DFT results

Calculations on VW3MoC4N in Cm with DFT (r2SCAN) yield a shortest Mo–neighbor distance in the first coordination shell of 2.167 Å and a distance from Mo to its farthest first-shell neighbor of 2.210 Å.
With MACE-MPA-0+D3(BJ) (machine-learned potential), we obtain for trigonal ordered W0.5Mo0.5SeTe in P3m1 (-2.4% uniaxial strain along [1-100]) a minimum optical phonon frequency ω_min at the Γ point (imaginary modes negative) of 16.88 1/cm.
With PBE+D4, we obtain for tetragonal ordered GaAs0.5Sb0.5 in P-4m2 (at 0.5 GPa) a V/N of 25.6 Å³ per atom.
Calculations on tetragonal RuIrGe in P4/nmm with DFT-PBEsol yield a length of lattice vector a of 3.813 Å, a c-axis lattice parameter of 6.065 Å, a ρ_calc of 13.78 g/cm³ and a mean distance to the closest neighbouring atom of 2.467 Å.
Calculations on a 2D form of InTe with MACE-MPA-0 (machine-learned potential) (remark: without LO-TO splitting) yield a highest phonon wavenumber at q = 0 (without LO–TO splitting) of 191 1/cm.
With DFT-PBEsol, we obtain for cubic MgLa2S4 in Fd-3m (at 4.5 GPa) a minimum optical phonon frequency ω_min at the Γ point (imaginary modes negative) of -28.69 1/cm, a mean high-frequency relative permittivity of 5.749, a static refractive index n(0) averaged over directions of 2.398 and a signed birefringence (nε − nω) of 0.000.
With DFT (r2SCAN), we obtain for LiAlSbNbO6 in Pm (remark: doubtful) a direction-averaged hole mass mh (harmonic mean) of 2.048 mₑ.
Calculations on tetragonal Cs2AuBiBr6 in P4/mmm with DFT-PBE yield a V/N of 38.9 Å³ per atom.
Calculations on Cd2GeSiO6 in R3 (+1.6% uniaxial strain along [0001]) with DFT (r2SCAN) yield a V/N of 10.9 Å³ per atom.
Calculations on a 2D form of PtZrTiS6 with DFT-PBE yield a mean distance to the closest neighbouring atom of 2.445 Å, a geometric thickness (center to center of the outermost atoms) of 2.879 Å, a length of lattice vector a of 6.044 Å and a ⟨d⟩ from the Pt site to its 6 NNs of 2.429 Å.
With DFT (LDA), we obtain for trigonal AgCuCl2 in P3m1 a direction-averaged hole mass mh (harmonic mean) of 0.652 mₑ, a modulus of rigidity (Hill average) of 6.63 GPa, an E_VRH of 19.11 GPa, a C11 of 56.02 GPa and a C12 of 45.32 GPa.
With AM05, we obtain for TaNbCo4 in R-3m a net spin moment of 0.06 μB/atom.
With DFT-PBEsol, we obtain for a 2D form of HfSeS a VBM depth below vacuum of 5.67 eV.
With DFT-PBEsol, we obtain for NbMoPt4Si6 in Pm (-0.5% uniaxial strain along [010]) a length of lattice vector a of 5.477 Å, a lattice parameter b of 3.513 Å, a c-axis lattice parameter of 9.209 Å, a ρ_calc of 10.66 g/cm³, a mean distance to the closest neighbouring atom of 2.442 Å and a shortest Si–neighbor distance in the first coordination shell of 2.393 Å.
With PBEsol0, we obtain for hexagonal Na6PBi in P-6m2 (+2.25% biaxial strain in the (0001) plane, other dimensions held) a calculated band gap Eg of 0.92 eV.
Calculations on orthorhombic FeS2 (-1.6% uniaxial strain along [001]) with DFT-PBE yield a V/N of 13.5 Å³ per atom. In the lab, unstrained FeS2 (Pnnm) shows a volume of 13.61 Å³/atom (diffraction).